Computed values

fcc iridium by LDA -> volume 14 Å³/atom; vs experimental value: volume 14.15 Å³/atom (diffraction)
AgAlSeTe (Cc), (001)-plane biaxial strain: -1.2% by GGA-PBE -> theoretical electronic band gap 1.0 eV
Rb4AsF (R-3m) by r²SCAN -> theoretical lowest direct band-gap energy E_dir 0.777 eV
SrBrI, sheet by SevenNet-l3i5 (machine-learned potential) -> mean 2D Young's modulus 12.78 N/m